Computed values

With PBEsol, we obtain for the (001) surface of rock-salt TiN (space group Fm-3m) (14.7 Å film) a density of states within about 0.2 eV of the Fermi energy of 0.448 states/eV per atom.
With PBE, we obtain for tetragonal hafnium zirconate (space group I4_1/a, tetragonal) a formation enthalpy of -3.47 eV per atom.
Calculations on a neutral hydrogen interstitial in trigonal TiMoS3Se (space group P3m1, trigonal) (periodic cell with 24 atoms) with rSCAN (remark: doubtful: the average over energy may be far from the value at the Fermi level itself, and can even change the other way) yield a density of states within about 0.4 eV of the Fermi energy of 0.184 states/eV per atom.
With GLLB-SC, we obtain for monoclinic SnPBr (space group Cm, monoclinic) an electron band mass of 0.43 m_0.
Calculations on hexagonal H2CdO2 (with -1.6% equibiaxial strain parallel to (0001) in the ordered crystal's frame) with B3LYP yield a computed maximum gap around the Fermi energy of 3.761 eV and a computed E_gap (HOMO-LUMO) of 3.761 eV. Experiment gives H2CdO2 (P-3m1) a band gap of 4.45 eV (nanostructure, 40 nm, optical absorption).
With HSE03, we obtain for In3Al4GaAs8 (space group Amm2) (remark: doubtful: it includes the strain energy of another functional's geometry) an alloy formation enthalpy from the Amm2 parent compounds In3Ga5As8 and In3Al5As8 of -0.333 meV per atom.
Calculations on a gallium dopant on an indium site in a sheet of indium(II) selenide (1 out of 16) with PBE0@PBE yield a computed maximum gap around the Fermi energy of 3.015 eV and a computed E_gap (HOMO-LUMO) of 3.015 eV.
With HSE06@PBE, we obtain for SnGe3S2Se2 (space group Pm) a computed minimum direct energy gap of 1.637 eV.
With PBEsol, we obtain for tetragonal LaSi2TaO8 (space group I-4m2, tetragonal) a C13 of 128.6 GPa, a C33 of 452.2 GPa and a C44 of 60.77 GPa.
With PET-MAD-S 1.6 (machine-learned potential), we obtain for a neutral Al vacancy in In2AlP2Sb (space group P-3m1) (24-atom cell, from the pure elements) an E_f of 2.14 eV.
Calculations on orthorhombic LiBi2(010) surface (space group Cmcm, orthorhombic) (7.6 Å thick film) with PBEsol yield a computed band gap Eg of 0.00 eV.
With PBEsol, we obtain for MnFeNi (space group P3m1) a lowest zone-centre optic mode frequency (negative when imaginary) of 124.0 cm⁻¹.